First-principles data

dimolybdenum nitride (I41/amd, no. 141), +3.6% equibiaxial strain in (001) by PBEsol → density of electronic states g(E) within roughly 0.2 eV on either side of the Fermi level 0.666 states/eV per atom, strain energy per atom 46.12 meV per atom, mean in-plane normal stress in the tension-positive convention 16.49 GPa
VRuO4 (Cmmm, no. 65) by PBE → density of electronic states g(E) within roughly 0.2 eV on either side of the Fermi level 0.558 states/eV per atom
TaGe2 (P6222), +1.5% uniaxial strain along [0001] by optB88-vdW → density of electronic states g(E) within roughly 0.2 eV on either side of the Fermi level 0.392 states/eV per atom, stress along the uniaxial loading direction (positive for tension) 4.708 GPa
TiMoN2 (P-3m1, no. 164), fixed WMoN2 cell by r2SCAN → density of electronic states g(E) within roughly 0.2 eV on either side of the Fermi level 0.254 states/eV per atom, average electron speed at the Fermi level 3.836 10⁵ m/s
praseodymium hexaboride (Pm-3m, no. 221) by r2SCAN (remark: not the ground state) → density of electronic states g(E) within roughly 0.2 eV on either side of the Fermi level 0.796 states/eV per atom, spin polarisation near the Fermi level 90.75 %, largest local spin magnetic moment μ_spin 2.101 Bohr magnetons; vs measured: ordered moment = 1.77 μB (CaB6 type, for Pr, antiferromagnetic state)
fluorite-type cobalt disilicide, at 2 GPa by PBE → density of electronic states g(E) within roughly 0.2 eV on either side of the Fermi level 0.336 states/eV per atom, average electron speed at the Fermi level 7.557 10⁵ m/s
Ni3Ag3Sn2 (Pm, no. 6), +3.6% biaxial strain parallel to (001), zero out-of-plane strain by WC → density of electronic states g(E) within roughly 0.2 eV on either side of the Fermi level 0.512 states/eV per atom, strain energy per atom 31.07 meV per atom, mean in-plane normal stress in the tension-positive convention 7.870 GPa
HfZrCN (R3m, no. 160) by PBEsol → density of electronic states g(E) within roughly 0.2 eV on either side of the Fermi level 0.241 states/eV per atom, average electron speed at the Fermi level 8.550 10⁵ m/s, unscreened plasma energy averaged over polarisation directions 6.613 eV, in-plane Drude plasma frequency 6.645 eV, c-axis Drude plasma frequency 6.549 eV, orientationally averaged ρλ figure of merit 10.43 10⁻¹⁶ Ω m²
Sc6NiTe2 (P-62m, no. 189), under uniaxial strain of -1.6% in the [11-20] direction by LAK → density of electronic states g(E) within roughly 0.2 eV on either side of the Fermi level 0.955 states/eV per atom
MoReS4 (P-6m2) by LDA → density of electronic states g(E) within roughly 0.2 eV on either side of the Fermi level 0.609 states/eV per atom
VMo2S6, 2D sheet by revPBE → density of electronic states g(E) within roughly 0.2 eV on either side of the Fermi level 0.329 states/eV per atom, spin polarisation near the Fermi level 44.99 %, largest local spin magnetic moment μ_spin 0.346 Bohr magnetons
NbTeF2 (P4/mmm, no. 123) by PBEsol → density of electronic states g(E) within roughly 0.2 eV on either side of the Fermi level 0.565 states/eV per atom, average electron speed at the Fermi level 4.666 10⁵ m/s
PNbC2 (P63mc) by PBE+D3(BJ) → density of electronic states g(E) within roughly 0.2 eV on either side of the Fermi level 0.719 states/eV per atom
Ba2TiNbO6 (P4/mmm, no. 123) by r2SCAN → density of electronic states g(E) within roughly 0.2 eV on either side of the Fermi level 0.201 states/eV per atom
WMo (Cmmm, no. 65), +2% biaxial strain parallel to (001), zero out-of-plane strain by r2SCAN (remark: doubtful: the k-mesh, or the interpolation on it, may be too coarse) → density of electronic states g(E) within roughly 0.2 eV on either side of the Fermi level 0.494 states/eV per atom
HfZr3N4 (Cmmm) by optB88-vdW → density of electronic states g(E) within roughly 0.2 eV on either side of the Fermi level 0.335 states/eV per atom
Ca2Hf2GeCl5 (Immm, no. 71) by PBEsol (remark: doubtful) → density of electronic states g(E) within roughly 0.2 eV on either side of the Fermi level 0.258 states/eV per atom
KCuInS3 (Imm2, no. 44) by PBE → density of electronic states g(E) within roughly 0.2 eV on either side of the Fermi level 0.384 states/eV per atom
NiTi2 (Fm-3m) by revPBE → density of electronic states g(E) within roughly 0.2 eV on either side of the Fermi level 1.751 states/eV per atom
Ni4GeSi3 (R3), -1% biaxial strain in the (0001) plane by PBE → density of electronic states g(E) within roughly 0.2 eV on either side of the Fermi level 0.369 states/eV per atom, strain energy per atom 1.925 meV per atom, mean in-plane normal stress in the tension-positive convention -2.439 GPa
MnCoNi2 (C2/m, no. 12) by LDA → density of electronic states g(E) within roughly 0.2 eV on either side of the Fermi level 1.595 states/eV per atom, average electron speed at the Fermi level 2.111 10⁵ m/s, spin polarisation near the Fermi level -17.33 %, largest local spin magnetic moment μ_spin 0.592 Bohr magnetons
TiTaC2 (R-3m, no. 166), +3% biaxial strain parallel to (0001), zero out-of-plane strain by PBE → density of electronic states g(E) within roughly 0.2 eV on either side of the Fermi level 0.309 states/eV per atom, average electron speed at the Fermi level 6.401 10⁵ m/s
Ru5GeSi4 (R-3m, no. 166), under +1.2% shear between [1-100] and [11-20] by r2SCAN → density of electronic states g(E) within roughly 0.2 eV on either side of the Fermi level 0.139 states/eV per atom, strain energy per atom 0.610 meV per atom, shear stress τ 1.318 GPa
PtCoOSe (R3m), -1.2% biaxial strain in the (10-10) plane by PBE → density of electronic states g(E) within roughly 0.2 eV on either side of the Fermi level 0.432 states/eV per atom, average electron speed at the Fermi level 3.229 10⁵ m/s, mean in-plane normal stress in the tension-positive convention -3.626 GPa
RuNi (R-3m, no. 166) by LAK → density of electronic states g(E) within roughly 0.2 eV on either side of the Fermi level 1.164 states/eV per atom, average electron speed at the Fermi level 4.128 10⁵ m/s
W3Co3GeSi2 (P-62m) by revTPSS → density of electronic states g(E) within roughly 0.2 eV on either side of the Fermi level 0.970 states/eV per atom
CdGa2Pb2 (Cmmm) by LDA → density of electronic states g(E) within roughly 0.2 eV on either side of the Fermi level 0.489 states/eV per atom
cubic SrRuO3 (Pm-3m), at 5 GPa by PBEsol → density of electronic states g(E) within roughly 0.2 eV on either side of the Fermi level 0.604 states/eV per atom, spin polarisation near the Fermi level 8.67 %, largest local spin magnetic moment μ_spin 0.676 Bohr magnetons; vs measured: SrRuO3 (Pnma) at ambient pressure: ordered moment = 1.4 μB (for Ru, neutron powder diffraction)
In2B2N3P (P-6m2, no. 187) by LDA (remark: doubtful) → density of electronic states g(E) within roughly 0.2 eV on either side of the Fermi level 0.378 states/eV per atom
Fe3Co2 (C2/m, no. 12) by PBE → density of electronic states g(E) within roughly 0.2 eV on either side of the Fermi level 0.645 states/eV per atom, spin polarisation near the Fermi level -54.94 %, largest local spin magnetic moment μ_spin 2.612 Bohr magnetons
TaW (Cmme, no. 67), -1% equibiaxial strain in (100) by PBEsol → density of electronic states g(E) within roughly 0.2 eV on either side of the Fermi level 0.678 states/eV per atom, average electron speed at the Fermi level 6.031 10⁵ m/s, strain energy per atom 3.834 meV per atom, mean in-plane normal stress in the tension-positive convention -3.909 GPa
PtPb4 (P4/nbm, no. 125), at 4.5 GPa by SCAN (remark: doubtful: the k-mesh, or the interpolation on it, may be too coarse) → density of electronic states g(E) within roughly 0.2 eV on either side of the Fermi level 0.426 states/eV per atom